First-principles data

1. CrMoN₂ (#164): DFT (r2SCAN) volume 9.4 Å³ per atom
2. Zn2BeN2 (P63/mmc): DFT (r2SCAN) enthalpy of formation -0.32 eV/atom
3. zinc metavanadate (#60): r2SCAN+rVV10 incompressibility 170 GPa [lab value: ZnV2O6 (monoclinic ambient phase, C2/m): bulk modulus 129 GPa (300 K, high-pressure synchrotron powder XRD)]
4. BaHf₁₅O₃₁ (#1): hybrid DFT (HSE06) theoretical electronic band gap 4.92 eV